Calculated properties

[PET-OMat-S (machine-learned potential)] CdAg2 in No. 194: cell volume per atom = 20.2 A^3/atom
[PET-MAD-S 1.6 (machine-learned potential)] Zr4HfSe10 in No. 166: cell volume per atom = 22.3 A^3/atom
[PBEsol] MnW in No. 35: cell volume per atom = 13.4 A^3/atom
[vdW-DF] CdZn3O4 in No. 215: cell volume per atom = 14.0 A^3/atom
[MACE-MPA-0 (machine-learned potential)] SnGeSb2Te5 in No. 8: cell volume per atom = 33.7 A^3/atom
[LDA] Sn2CdMgO6 in No. 146: cell volume per atom = 11.8 A^3/atom
[PBEsol] Si2GeO6 in No. 5: cell volume per atom = 13.1 A^3/atom
[PBE] ZnMg3O4 in No. 221: cell volume per atom = 9.8 A^3/atom
[GFN1-xTB (tight binding)] Si2GeC in P-4m2: cell volume per atom = 16.3 A^3/atom
[PBE] TiGaSb in Fdd2: cell volume per atom = 18.8 A^3/atom
[r2SCAN] Ga3In2As4Sb in No. 8: cell volume per atom = 26.1 A^3/atom
[GFN1-xTB (tight binding)] AlInPAs in No. 156: cell volume per atom = 23.6 A^3/atom
[PBEsol] ScGaSi2O7 in C2: cell volume per atom = 10.9 A^3/atom
[MACE-MPA-0 (machine-learned potential)] Zr4Hf2C3N3 in No. 12: cell volume per atom = 12.5 A^3/atom
[r2SCAN+D4] In8SeS5 in No. 10: cell volume per atom = 26.0 A^3/atom
[MACE-MPA-0 (machine-learned potential)] tantalum(V) oxide in No. 59 (remark: doubtful): cell volume per atom = 14.2 A^3/atom [observed: Ta2O5 (Pmmm): volume = 12.73 Å³/atom (diffraction)]
[PBEsol] Au3Cu in Pm-3m: cell volume per atom = 15.7 A^3/atom [observed: volume = 17.07 Å³/atom (diffraction)]
[SevenNet-l3i5 (machine-learned potential)] Sn2Au in No. 61: cell volume per atom = 25.7 A^3/atom [observed: volume = 23.72 Å³/atom (diffraction)]
[SevenNet-l3i5 (machine-learned potential)] Ru3Rh in Pmmn: cell volume per atom = 14.0 A^3/atom
[LDA] PtMn3 in No. 194: cell volume per atom = 11.2 A^3/atom [observed: PtMn3 (Pm-3m): volume = 14.08 Å³/atom (diffraction)]
[PBEsol] AlMg in No. 51: cell volume per atom = 18.9 A^3/atom
[LDA] B2 MnV: cell volume per atom = 11.1 A^3/atom [observed: volume = 12.19 Å³/atom (diffraction)]
[r2SCAN] Sn5SiGe6 in No. 157: cell volume per atom = 27.3 A^3/atom
[PBEsol] Cd3SeTe2 in No. 119: cell volume per atom = 31.8 A^3/atom